Computed values

NbZrBaSe5 [P1] by r²SCAN -> highest magnetic moment on any atom 0.78 Bohr magnetons, volume magnetization μ0M 0.00 T, absolute value of the spin polarization at EF 0.00 %, energy by which FM order is favored over the best competing order -7 meV per magnetic atom
Mo2W3AlO12 [Cmmm] by r2SCAN+U -> highest magnetic moment on any atom 1.64 Bohr magnetons, volume magnetization μ0M 0.00 T, energy by which FM order is favored over the best competing order -7 meV per magnetic atom
TcSnBa2O6 [P4/mmm] by HSE06 -> highest magnetic moment on any atom 1.63 Bohr magnetons, volume magnetization μ0M 0.00 T, energy by which FM order is favored over the best competing order -311 meV per magnetic atom
TiCu3Au2 [P4/mmm] by r²SCAN (remark: the magnetic order is undecided) -> highest magnetic moment on any atom 0.75 Bohr magnetons
NiFeZr2 [Pmma] by r²SCAN (remark: the magnetic order is undecided) -> highest magnetic moment on any atom 2.44 Bohr magnetons, volume magnetization μ0M 0.26 T, absolute value of the spin polarization at EF 13 %, energy by which FM order is favored over the best competing order 0.0 meV per magnetic atom
AuAgCF6 [P2_1] by r2SCAN+rVV10 -> highest magnetic moment on any atom 0.41 Bohr magnetons, volume magnetization μ0M 0.00 T, absolute value of the spin polarization at EF 59 %
PdNi3Sb3 [R-3m] by r2SCAN+rVV10 (remark: the magnetic order is undecided) -> highest magnetic moment on any atom 0.40 Bohr magnetons, volume magnetization μ0M 0.03 T, absolute value of the spin polarization at EF 20 %, energy by which FM order is favored over the best competing order 2 meV per magnetic atom
VLa2Te4 [Pnma] by r2SCAN+rVV10 -> highest magnetic moment on any atom 2.61 Bohr magnetons, volume magnetization μ0M 0.00 T, energy by which FM order is favored over the best competing order -23 meV per magnetic atom
CoRh2O4 [Fd-3m] by r2SCAN+U -> highest magnetic moment on any atom 2.48 Bohr magnetons, volume magnetization μ0M 0.00 T, energy by which FM order is favored over the best competing order -6 meV per magnetic atom; vs experiment: ordered moment = 3.11 μB (cubic spinel, for Co, 4 K, neutron powder diffraction)
VSF [P-1] by r2SCAN+rVV10 (remark: the magnetic order is undecided) -> highest magnetic moment on any atom 1.68 Bohr magnetons, volume magnetization μ0M 0.52 T, energy by which FM order is favored over the best competing order 2.7 meV per magnetic atom
MoGa2BaS6 [P1] by r²SCAN (remark: the magnetic order is undecided) -> highest magnetic moment on any atom 0.28 Bohr magnetons, volume magnetization μ0M 0.00 T, absolute value of the spin polarization at EF 43 %, energy by which FM order is favored over the best competing order 3 meV per magnetic atom
BiPb8Pd9CoZr9 [Imm2] by GGA-PBEsol -> highest magnetic moment on any atom 1.04 Bohr magnetons, volume magnetization μ0M 0.00 T, absolute value of the spin polarization at EF 0.00 %, energy by which FM order is favored over the best competing order -5 meV per magnetic atom
Sc2YGe [P2_1/m] by r²SCAN (remark: the magnetic order is undecided) -> highest magnetic moment on any atom 0.37 Bohr magnetons, volume magnetization μ0M 0.17 T, absolute value of the spin polarization at EF 24 %, energy by which FM order is favored over the best competing order 1 meV per magnetic atom
MnMoTi2 [Fm-3m] by GGA-PBEsol -> highest magnetic moment on any atom 1.35 Bohr magnetons, volume magnetization μ0M 0.00 T, absolute value of the spin polarization at EF 0.00 %, energy by which FM order is favored over the best competing order -18 meV per magnetic atom
GaNiO3 [Ibca] by r2SCAN+U -> highest magnetic moment on any atom 1.05 Bohr magnetons, energy by which FM order is favored over the best competing order 3 meV per magnetic atom
CuPdP2O7 [Cc] by r2SCAN+rVV10 -> highest magnetic moment on any atom 0.72 Bohr magnetons, volume magnetization μ0M 0.00 T, energy by which FM order is favored over the best competing order -1.3 meV per magnetic atom